First-principles data

We ran DFT-r2SCAN on CuGaSe2 in P3m1, no. 156 and found that its unit-cell parameter a is 3.965 Å, its lattice parameter c is 6.497 Å, its volumetric mass density is 5.467 g/cc and its mean nearest-neighbor separation is 2.377 Å. Experimentally, CuGaSe2 (chalcopyrite, I-42d) has a density of 5.56 g/cm³. When ZrAuCl6 in P-1 (-3% biaxial strain in the (010) plane) is calculated with r2SCAN+D3(BJ), the unit-cell parameter a is 5.816 Å, the lattice parameter b is 6.537 Å, the lattice parameter c is 6.418 Å, the volumetric mass density is 4.273 g/cc, the mean nearest-neighbor separation is 2.407 Å and the d_min(Au–first shell) is 2.408 Å. When HfS6Sn2 in R-3, no. 148 is calculated with r2SCAN+D3(BJ), the unit-cell parameter a is 6.343 Å, the lattice parameter c is 17.90 Å, the volumetric mass density is 4.858 g/cc, the mean nearest-neighbor separation is 2.565 Å, the d_min(S–first shell) is 2.565 Å and the maximum first-shell bond length around sulfur is 2.569 Å. When AlGa2N3 in P3m1, no. 156 is calculated with DFT-r2SCAN, the unit-cell parameter a is 3.154 Å, the lattice parameter c is 7.727 Å, the volumetric mass density is 5.202 g/cc, the mean nearest-neighbor separation is 1.917 Å, the d_min(Ga–first shell) is 1.939 Å and the maximum first-shell bond length around gallium is 1.964 Å. When 2H-NbSe2 in P63/mmc, no. 194 (+4.5% biaxial strain parallel to (0001)) is calculated with r2SCAN+D3(BJ), the unit-cell parameter a is 3.614 Å, the lattice parameter c is 12.62 Å, the volumetric mass density is 5.839 g/cc, the mean nearest-neighbor separation is 2.636 Å, the d_min(Se–first shell) is 2.636 Å and the maximum first-shell bond length around selenium is 2.636 Å. Experimentally, unstrained NbSe2 (2H (C27), P63/mmc) has a = 3.44 Å. Experimentally, unstrained NbSe2 (P63/mmc) has a density of 6.3 g/cm³. When GaAl7N4P4 in R3m is calculated with DFT-r2SCAN, the unit-cell parameter a is 3.466 Å, the lattice parameter c is 69.54 Å, the volumetric mass density is 3.019 g/cc and the mean nearest-neighbor separation is 2.054 Å. When defect chalcopyrite Ga2MnSe4 (-2.4% biaxial strain parallel to (001)) is calculated with DFT-HSE06, the unit-cell parameter a is 5.610 Å, the lattice parameter c is 11.12 Å, the volumetric mass density is 4.841 g/cc, the mean nearest-neighbor separation is 2.437 Å, the d_min(Se–first shell) is 2.418 Å and the maximum first-shell bond length around selenium is 2.550 Å. As measured, unstrained Ga2MnSe4 (defect chalcopyrite, I-4) has a = 5.677, c = 10.761 Å. When Nb7Ta2 in C2/m, no. 12 (-2% biaxial strain parallel to (100)) is calculated with DFT-r2SCAN, the unit-cell parameter a is 13.99 Å, the lattice parameter b is 4.575 Å, the lattice parameter c is 5.378 Å, the volumetric mass density is 10.47 g/cc, the mean nearest-neighbor separation is 2.805 Å and the d_min(Nb–first shell) is 2.797 Å. When TiTaCu in P4/nmm (at 6 GPa) is calculated with DFT-r2SCAN, the unit-cell parameter a is 3.170 Å, the lattice parameter c is 8.918 Å, the volumetric mass density is 10.84 g/cc, the mean nearest-neighbor separation is 2.651 Å, the d_min(Cu–first shell) is 2.562 Å and the maximum first-shell bond length around copper is 2.630 Å. When ordered Mg0.5Zn0.5O in P4/mmm, no. 123 (uniaxial [110] strain of +0.5%) is calculated with DFT-r2SCAN, the unit-cell parameter a is 3.006 Å, the lattice parameter c is 4.228 Å, the volumetric mass density is 5.289 g/cc, the mean nearest-neighbor separation is 2.114 Å, the d_min(O–first shell) is 2.114 Å and the maximum first-shell bond length around oxygen is 2.132 Å. When AlC4HfZr2 in Pmmm, no. 47 is calculated with DFT-r2SCAN, the unit-cell parameter a is 3.275 Å, the lattice parameter b is 4.614 Å, the lattice parameter c is 6.510 Å, the volumetric mass density is 7.358 g/cc and the mean nearest-neighbor separation is 2.297 Å. When Al7Ba2Ge in P-4m2, no. 115 is calculated with DFT-r2SCAN, the unit-cell parameter a is 4.628 Å, the lattice parameter c is 11.03 Å, the volumetric mass density is 3.768 g/cc and the mean nearest-neighbor separation is 2.869 Å. We ran DFT-r2SCAN on MoTaW2 in Immm, no. 71 and found that its unit-cell parameter a is 3.188 Å, its lattice parameter b is 4.495 Å, its lattice parameter c is 9.075 Å, its volumetric mass density is 16.46 g/cc, its mean nearest-neighbor separation is 2.745 Å and its d_min(Ta–first shell) is 2.756 Å. We ran DFT-r2SCAN on gamma''-NbNi3 in I4/mmm (+0.5% uniaxial strain along [110]) and found that its unit-cell parameter a is 3.614 Å, its lattice parameter c is 7.399 Å, its volumetric mass density is 9.246 g/cc, its mean nearest-neighbor separation is 2.548 Å, its d_min(Ni–first shell) is 2.548 Å and its maximum first-shell bond length around nickel is 2.586 Å. When unstrained NbNi3 (γ'' (body-centred tetragonal), I4/mmm) is measured, a = 3.624, c = 7.406 Å. We ran DFT-r2SCAN on ordered Si0.5Sn0.5 in P-6m2, no. 187 (-2% biaxial strain parallel to (0001)) and found that its unit-cell parameter a is 4.148 Å, its lattice parameter c is 7.040 Å, its volumetric mass density is 4.648 g/cc, its mean nearest-neighbor separation is 2.464 Å, its d_min(Si–first shell) is 2.360 Å and its maximum first-shell bond length around silicon is 2.567 Å. We ran DFT-PBEsol on AuCoS2 in R-3m, no. 166 and found that its unit-cell parameter a is 3.316 Å, its lattice parameter c is 20.51 Å, its volumetric mass density is 8.165 g/cc and its mean nearest-neighbor separation is 2.237 Å. When Ta2NbV3Mn6 in Cmmm (+1% biaxial strain in the (010) plane) is calculated with DFT-r2SCAN, the unit-cell parameter a is 4.220 Å, the lattice parameter b is 12.45 Å, the lattice parameter c is 5.974 Å, the volumetric mass density is 9.920 g/cc, the mean nearest-neighbor separation is 2.533 Å and the d_min(V–first shell) is 2.509 Å. We ran DFT-HSE06 on N4Sc2SnZn in I-4, no. 82 and found that its unit-cell parameter a is 4.805 Å, its lattice parameter c is 9.666 Å, its volumetric mass density is 4.910 g/cc and its mean nearest-neighbor separation is 2.076 Å. We ran DFT-HSE06 on LiTe2V in P63/mmc, no. 194 (+2% biaxial strain parallel to (0001)) and found that its unit-cell parameter a is 3.722 Å, its lattice parameter c is 14.41 Å, its volumetric mass density is 6.014 g/cc, its mean nearest-neighbor separation is 2.757 Å, its d_min(Te–first shell) is 2.708 Å and its maximum first-shell bond length around tellurium is 2.905 Å. We ran DFT-HSE06 on MgSe2 in R-3m, no. 166 (+2.4% biaxial strain parallel to (0001)) and found that its unit-cell parameter a is 4.285 Å, its lattice parameter c is 14.58 Å, its volumetric mass density is 3.917 g/cc, its mean nearest-neighbor separation is 2.503 Å, its d_min(Se–first shell) is 2.369 Å and its maximum first-shell bond length around selenium is 2.369 Å. We ran DFT-r2SCAN on AlMn in Pm-3m, no. 221 (-1% biaxial strain parallel to (111)) and found that its unit-cell parameter a is 3.018 Å, its volumetric mass density is 4.950 g/cc, its mean nearest-neighbor separation is 2.607 Å, its d_min(Al–first shell) is 2.607 Å, its maximum first-shell bond length around aluminum is 2.633 Å and its strain perpendicular to the (111) plane is 0.128 %. Measurements on unstrained AlMn (CsCl type, Pm-3m) find a = 2.98 Å. Measurements on unstrained AlMn (τ (L1_0), P4/mmm) find a density of 5.2 g/cm³. We ran DFT-PBEsol on ordered AlP0.5Sb0.5 in R3m, no. 160 (under 2 GPa pressure) and found that its unit-cell parameter a is 4.062 Å, its lattice parameter c is 40.03 Å, its volumetric mass density is 3.599 g/cc, its mean nearest-neighbor separation is 2.442 Å, its d_min(P–first shell) is 2.350 Å and its maximum first-shell bond length around phosphorus is 2.439 Å. When InGa3Te2S2 in P3m1 (at 6 GPa) is calculated with r2SCAN+D3(BJ), the unit-cell parameter a is 3.763 Å, the lattice parameter c is 15.38 Å, the volumetric mass density is 5.665 g/cc, the mean nearest-neighbor separation is 2.457 Å, the d_min(S–first shell) is 2.364 Å and the maximum first-shell bond length around sulfur is 2.364 Å. We ran DFT-r2SCAN on CaCu2Sn2 in C2/m and found that its unit-cell parameter a is 10.92 Å, its lattice parameter b is 4.222 Å, its lattice parameter c is 4.804 Å, its volumetric mass density is 6.361 g/cc, its mean nearest-neighbor separation is 2.668 Å and its β angle of the conventional unit cell is 107.5 deg. When it is measured, a = 10.943, b = 4.222, c = 4.834 Å (diffraction, on the paper's own axes). We ran r2SCAN+rVV10 on trigonal GeSb4Te7 (uniaxial [1-100] strain of +0.8%) and found that its unit-cell parameter a is 4.293 Å, its lattice parameter c is 23.99 Å, its volumetric mass density is 6.331 g/cc, its mean nearest-neighbor separation is 3.007 Å, its d_min(Sb–first shell) is 2.994 Å and its maximum first-shell bond length around antimony is 3.178 Å. Measurements on unstrained GeSb4Te7 (hexagonal, P-3m1) find a = 4.21, c = 23.65 Å. Measurements on unstrained GeSb4Te7 (trigonal, P-3m1) find a density of 6.503 g/cm³ (calculated from lattice parameters). We ran DFT-r2SCAN on CaMg2Bi2 in P-3m1 and found that its unit-cell parameter a is 4.747 Å, its lattice parameter c is 7.704 Å, its volumetric mass density is 5.595 g/cc, its mean nearest-neighbor separation is 2.996 Å, its d_min(Bi–first shell) is 2.915 Å and its maximum first-shell bond length around bismuth is 3.318 Å. In experiments on CaMg2Bi2 (P-3m1), a = 4.733, c = 7.678 Å (CaAl2Si2 type, trigonal, 300 K, neutron powder diffraction) and the density is 5.8 g/cm³ (Al2CaSi2 type, direct density measurement). When ordered PbSe0.8Te0.2 in R-3m, no. 166 (under 2 GPa pressure) is calculated with DFT-r2SCAN, the unit-cell parameter a is 4.365 Å, the lattice parameter c is 53.40 Å, the volumetric mass density is 8.365 g/cc, the mean nearest-neighbor separation is 3.071 Å, the d_min(Pb–first shell) is 3.054 Å and the maximum first-shell bond length around lead is 3.194 Å. When TiN in P-6m2 is calculated with DFT-r2SCAN, the unit-cell parameter a is 2.887 Å, the lattice parameter c is 2.708 Å, the volumetric mass density is 5.257 g/cc and the mean nearest-neighbor separation is 2.147 Å. When TiN (cubic, Fm-3m) is measured, the density is 5.4 g/cm³ (293 K). We ran r2SCAN+D3(BJ) on monoclinic AsSi and found that its unit-cell parameter a is 16.15 Å, its lattice parameter b is 3.666 Å, its lattice parameter c is 9.593 Å, its volumetric mass density is 3.776 g/cc, its mean nearest-neighbor separation is 2.352 Å and its β angle of the conventional unit cell is 106.9 deg. When it is measured, b = 3.668, c = 9.529 Å (X-ray diffraction, on the paper's own axes) and the density is 3.76 g/cm³. We ran HSE06+D3 on C2N2 in Pbca, no. 61 (under 1 GPa pressure) and found that its unit-cell parameter a is 5.881 Å, its lattice parameter b is 6.947 Å, its lattice parameter c is 6.097 Å, its volumetric mass density is 1.388 g/cc, its mean nearest-neighbor separation is 1.152 Å and its d_min(C–first shell) is 1.152 Å. We ran DFT-r2SCAN on MgO5TiZr in Cmc21, no. 36 (under 2 GPa pressure) and found that its unit-cell parameter a is 3.860 Å, its lattice parameter b is 10.02 Å, its lattice parameter c is 10.14 Å, its volumetric mass density is 4.123 g/cc, its mean nearest-neighbor separation is 1.940 Å and its d_min(Ti–first shell) is 1.803 Å. We ran DFT-HSE06 on ordered Cu2Sn0.5Si0.5S3 in Cm, no. 8 (-3.6% biaxial strain parallel to (001)) and found that its unit-cell parameter a is 6.300 Å, its lattice parameter b is 10.87 Å, its lattice parameter c is 6.374 Å, its volumetric mass density is 4.513 g/cc, its mean nearest-neighbor separation is 2.215 Å and its d_min(Sn–first shell) is 2.337 Å.